Computed values

WReSe$_{3}$Te [P3m1]; PBEsol; density of states within about 0.2 eV of the Fermi level 0.527 states/eV per atom; spin polarisation near the Fermi level 10.25 %; largest spin moment on one atom 0.272 μB
SrPbSn$_{2}$O$_{6}$ [P4/mmm]; PBE; lattice constant a 4.119 Å; lattice constant c 8.239 Å; density 7.463 g/cm³; mean distance to the nearest neighbour 2.227 Å
ordered Al$_{0.25}$In$_{0.75}$Bi [P-43m]; PBEsol; lowest optical phonon at the zone centre (negative if imaginary) 18.74 cm⁻¹
MoNi [R-3m], on the lattice of MoCu; PBEsol; density of states within about 0.2 eV of the Fermi level 1.287 states/eV per atom; mean Fermi velocity 4.065 10⁵ m/s; largest spin moment on one atom 0.000 μB
GaAlO$_{3}$ [R-3c]; PBEsol; volume 9.2 Å³ per atom
hexagonal-diamond Ge, +1% uniaxial deformation along [11-20], cell otherwise fixed; revPBE (remark: without LO-TO splitting); top optical phonon 271 cm⁻¹ [experiment: unstrained Ge (4-layer polytype, P63/mmc): highest zone-centre phonon 299 cm⁻¹ (powder, Raman)]
Rb$_{2}$CuNiF$_{6}$ [Fm-3m]; r2SCAN; calculated gap between filled and empty bands at the mesh's k-points, which can be wider than the band gap (0 if under 0.1 eV) 0.00 eV
Ta$_{2}$WC$_{3}$ [C2/m]; PBEsol; volume 10.7 Å³ per atom
In2AlNAs2 [Imm2]; PET-MAD-S 1.6 (machine-learned potential); volume 21.3 Å³ per atom
ordered Cd$_{0.2}$Zn$_{0.8}$Te [I-4m2], +0.5% strain applied along the [001] axis; bond-order (force field); volume 28.6 Å³ per atom
NaLaO$_{2}$ [I4$_{1}$/amd]; MACE-MPA-0 (machine-learned potential) (remark: without LO-TO splitting); top optical phonon 344 cm⁻¹
SnGeS4, sheet; r2SCAN; electron affinity 5.61 eV
VMoC$_{2}$ [P4/mmm], (110) biaxial strain, ε = +1.5%; PBE; density of states within about 0.2 eV of the Fermi level 0.599 states/eV per atom; mean Fermi velocity 5.057 10⁵ m/s; energy relative to the unstrained cell 9.554 meV/atom; mean in-plane stress, positive in tension 10.13 GPa
SrGeO$_{2}$, 2D sheet; WC (remark: doubtful: the pseudopotential, basis or grid may have caused an error); calculated smallest direct gap 2.949 eV
GeSi3 [Fmm2], -0.5% uniaxial strain along [001]; SevenNet-l3i5 (machine-learned potential); energy relative to the unstrained cell 0.130 meV/atom; uniaxial stress, positive in tension -0.376 GPa
Nb$_{8}$Al$_{2}$C$_{3}$N$_{3}$ [P-3m1], +1.5% strain applied along the [0001] axis; MACE-MPA-0 (machine-learned potential); volume 12.9 Å³ per atom
Ge5Si3 [Cm], +3% biaxial strain in the (001) plane; optB88-vdW; energy relative to the unstrained cell 17.41 meV/atom; mean in-plane stress, positive in tension 3.880 GPa
tetragonal perovskite PbTiO$_{3}$, (001) biaxial strain, ε = +2%; LDA; energy relative to the unstrained cell 7.148 meV/atom; mean in-plane stress, positive in tension 4.912 GPa
PtIr [R-3m]; LDA; density of states within about 0.2 eV of the Fermi level 1.340 states/eV per atom; mean Fermi velocity 4.886 10⁵ m/s
ZrO2 [P42/nmc]; LAK; calculated smallest direct gap 4.765 eV [experiment: ZrO2 (tetragonal, P42/nmc): smallest direct gap 5.87 eV (film, nanostructure, 5 nm layers in Al2O3 nanolaminate, Al2O3 absorption subtracted, optical transmission and reflection)]
InGa$_{5}$P$_{3}$As$_{3}$ [Pm], +3% uniaxial deformation along [001], cell otherwise fixed; PBEsol; mean distance to the nearest neighbour 2.426 Å; shortest distance from Ga to its first shell of neighbours 2.387 Å; longest distance from Ga to its first shell of neighbours 2.499 Å
ordered Sn$_{0.5}$Ge$_{0.5}$ [Pmma]; GFN1-xTB (tight binding); volume 28.3 Å³ per atom
trigonal Te [P3$_{1}$21], +1.5% shear, axes [1-100] and [11-20]; PBE+D3(BJ); mean distance to the nearest neighbour 2.915 Å; shortest distance from Te to its first shell of neighbours 2.914 Å; longest distance from Te to its first shell of neighbours 2.919 Å
rhombohedral KNbO$_{3}$ [R3m]; HSE06@PBE; calculated smallest direct gap 5.175 eV
TiNb$_{4}$CN$_{4}$ [C2/m]; PET-OMat-S (machine-learned potential); shear modulus (Hill average) 128.9 GPa; Young's modulus (Hill average) 332.7 GPa; Poisson's ratio (Hill average) 0.291; longitudinal speed of sound in a polycrystal 7.667 km/s; transverse speed of sound in a polycrystal 4.164 km/s; elastic Debye temperature 624.0 K [experiment: TiNb4CN4 (alloy, Fm-3m): Young's modulus 460 GPa (sound velocity), Poisson's ratio 0.24 (sound velocity)]
SnO$_{2}$ [P6$_{3}$22]; HSE06@PBE; calculated band gap 3.78 eV [experiment: SnO2 (rutile, P42/mnm): band gap 3.7 eV (0 K)]
CdZn3O4 [P3m1]; PBE (remark: doubtful: it includes the strain energy of another functional's geometry); energy of formation -1.44 eV per atom
AlB$_{3}$P$_{4}$ [P-6m2]; PBE+D3(BJ); hole mass (harmonic mean over directions) 0.557 m_e
LuTaO$_{4}$ [P2$_{1}$]; WC; mean electron mass 1.83 electron masses
BiSb2S3 [P3m1]; PBE+D3(BJ); density 6.007 g/cm³; mean distance to the nearest neighbour 2.772 Å; lattice constant a 4.021 Å; lattice constant c 21.67 Å; mean distance from the S site to its first shell of neighbours 2.919 Å
LuIn$_{2}$Ga [P4/mmm], +1.6% strain applied along the [100] axis; RPBE; density of states within about 0.2 eV of the Fermi level 0.399 states/eV per atom; mean Fermi velocity 7.742 10⁵ m/s; uniaxial stress, positive in tension 1.260 GPa
alpha-FeF$_{3}$, +2.25% shear, axes [11-20] and [1-100]; PBEsol; mean distance to the nearest neighbour 1.933 Å; shortest distance from F to its first shell of neighbours 1.928 Å; longest distance from F to its first shell of neighbours 1.942 Å